First-principles data

HgCd4 [I4/mmm] by r²SCAN -> K0 51 GPa
Ba3Cu2O5 [Immm] by Meep, on r2SCAN with the gap of HSE06 -> polarization extinction ratio (PER) of the wire grid at 365 nm 12.0 dB, wire-grid polarizer transmittance at 365 nm 65 %
chalcopyrite copper aluminum disulfide by perturbation theory (r2SCAN) -> high-frequency dielectric constant used as input to AMSET 6.0
Zn2Zr [P6_3/mmc, no. 194] by r²SCAN -> volume per atom 16.6 Å^3/atom [expt.: Zn2Zr (Fd-3m): volume = 16.86 Å³/atom (diffraction)]